{"compound": "SnO2", "space_group": "P3221", "method": "PBE", "V/N [A^3/atom]": 18.3, "expt.": "SnO2 (P42/mnm): volume = 11.92 Å³/atom (diffraction)"}
{"compound": "Cs₂WCl₆", "space_group": "Fm3̄m, no. 225", "system": "at the lattice parameters of Rb₂WCl₆", "method": "r2SCAN", "bulk modulus B [GPa]": 23}